CsGdMo2O8 (P2/c): calculated and measured properties

### Volume
| source | value | notes |
|---|---|---|
| DFT-r2SCAN | 16.49 Å³/atom | calculated |
| experiment | 16.25 Å³/atom | 300 K, diffraction |